Heusler LuNi2Sn by DFT-LDA -> stiffness matrix element C44 58.36 GPa, Poisson's ratio ν_H in the Hill approximation 0.345, longitudinal wave speed c_L in a polycrystal 4.380 km s⁻¹, polycrystalline transverse sound velocity 2.130 km s⁻¹, elastic Debye temperature θ_D 288.0 K
AsNa2O4Tl (space group I-42m) by DFT (PBEsol) -> computed band gap 3.09 eV
Pt4Rb2S5Se (space group Cm) by HSE06 hybrid DFT -> computed band gap 2.10 eV
lithium tetraselenophosphate (space group Pmn2_1) by r2SCAN meta-GGA -> polycrystalline transverse sound velocity 1.855 km s⁻¹, elastic Debye temperature θ_D 216.8 K
SbSc5 (space group Cmmm), on the lattice of Ti5Sb by r2SCAN meta-GGA -> density of electronic states g(E) within roughly 0.2 eV on either side of the Fermi level 1.312 states/eV per atom
arsenic monosulfide (space group F-43m) by PBEsol+D3 (remark: doubtful: it includes the strain energy of another functional's geometry) -> E_form 0.44 eV per atom [experimental value: AsS (α, realgar, P21/c): formation enthalpy = -31.8 kJ/mol (298.15 K)]
C10H14O4Pt (space group P-1) by PET-OMAD-S+D3(BJ) (machine-learned potential) -> average volume per atom 8.8 A^3/atom [experimental value: volume = 9.54 Å³/atom (200 K, diffraction)]
AgCd2V (space group P4/mmm), on the lattice of VCuCd2 by DFT (PBEsol) -> total magnetic moment per atom 0.00 μ_B/atom
hafnia (space group Pca2_1) by DFT (PBEsol) -> directionally averaged hole effective mass (harmonic mean) 1.919 m_0
Ba2FeO6Pb (space group Fm-3m), at 9 GPa by HSE12s (remark: not the ground state) -> total magnetic moment per atom 0.40 μ_B/atom
silver aluminium selenide (space group P-4m2) by HSE06 hybrid DFT (remark: doubtful: it includes the strain energy of another functional's geometry) -> E − E(I-42d ordering) 36.11 meV per atom
lithium cyanamide (space group I4/mmm), -0.5% biaxial strain in the (001) plane by r2SCAN meta-GGA -> electron effective mass 0.72 m_0
AgCu3Mo2Nb2 (space group P4mm) by r2SCAN meta-GGA -> E_form 0.24 eV per atom
ZnHg3STe3 (space group Pmm2) by DFT (PBEsol) -> bulk modulus K 47 GPa
O6SbYZr (space group P-31c) by HSE06 hybrid DFT -> density 5.538 g/cm³, average nearest-neighbor distance ⟨d_NN⟩ 2.036 angstrom, lattice parameter along the a axis 5.351 angstrom, unit cell dimension c 9.622 angstrom
In6AlAs2P5 (space group Cm) by SevenNet-0 (machine-learned potential) -> minimum optical phonon frequency ω_min at the Γ point (imaginary modes negative) 50.07 cm⁻¹
MnCu2Ga (space group P4/mmm) by PBEsol+DMFT -> largest persistent d-electron local moment in the paramagnet 2.800 μ_B, max. d-shell μ_inst 3.116 μ_B
CuFe2Zr2 (space group C2/c) by HSE06 hybrid DFT -> computed band gap 0.00 eV
Cd2Hg2MgTe5 (space group I-4m2), -2% uniaxial strain along [001] by HSE06 hybrid DFT -> average volume per atom 34.9 A^3/atom
stannite-type Cu2HgSiTe4, at 4 GPa by GW (G0W0@r2SCAN) -> computed E_g (direct) 0.844 eV
GaNiO6Si2 (space group R3), R3 order with 50% unlike pairs by HSE06 hybrid DFT -> computed band gap 0.96 eV
HgN6 (space group P2_1/c) by r2SCAN+D3(BJ) (remark: doubtful) -> electron effective mass 6.16 m_0
FeBi2PbO6 (space group R3), R3 order with 100% unlike pairs by optPBE-vdW -> max. atomic spin moment m_s 3.662 μ_B
CsNa2OCl (space group P4/mbm) by DFT-LDA -> maximum zone-centre vibrational frequency of the computational cell 346.4 cm⁻¹